Computed values

Formula & Symmetry & Method & Heat of formation [eV per atom] & expt. \\
\hline
BaPaOF5 & No. 5 & r2SCAN & -4.1 & - \\
AgAcSe2 & No. 166 & r2SCAN+rVV10 & -1.4 & - \\
Ba3CuO5 & No. 140 & r2SCAN & -2.1 & - \\
CeBe4N4 & No. 87 & PBE & -1.1 & - \\
monoclinic LiVO3 & - & r2SCAN+rVV10 & -2.5 & - \\
BaZn(SeO3)2 & No. 148 & PBE & -1.4 & - \\
CeZn6Al3 & No. 65 & r2SCAN & -0.2 & - \\
KCuZnF6 & No. 74 & r2SCAN & -2.3 & - \\
KFe3F7 & R-3 & r2SCAN+U+rVV10 & -2.6 & - \\
CuFeO(AsO4) & Pnnm & r2SCAN & -1.3 & - \\
UCo & Pmma & r2SCAN & -0.1 & - \\
FeCr2S4 & No. 164 & PBE & -0.6 & FeCr2S4 (Fd-3m): formation enthalpy -0.723 eV per atom (at 298 K, by galvanic cell measurements) \\
CsAuSb & No. 194 & r2SCAN & -0.5 & - \\
BaSrSiO4 & No. 156 & r2SCAN & -3.2 & - \\
Ac2CoTiO6 & No. 12 & r2SCAN+U & -3.2 & - \\
MnO(OH) & No. 8 & r2SCAN & -1.7 & MnO(OH) (monoclinic, P21/c): formation enthalpy -577 kJ/mol (298 K) \\